LAK predicts that hexagonal MgCo6P4 (#187) has a volume of 11 Å³/atom. When it is measured, the volume is 11.62 Å³/atom (diffraction).
MACE-MPA-0 (machine-learned potential) predicts that tetragonal Fe4RhCo3 (#123) has a volume of 12 Å³/atom.
DFT (PBEsol) gives aktashite (Cu6Hg3As4S12) (ε_[0001] = -1.5%, uniaxial) a volume of 20 Å³/atom. Experiment gives unstrained Cu6Hg3As4S12 (R3) a volume of 20.31 Å³/atom (diffraction).
r2SCAN meta-GGA gives rhombohedral In3Ga4Sb2As5 (#160) a volume of 27 Å³/atom.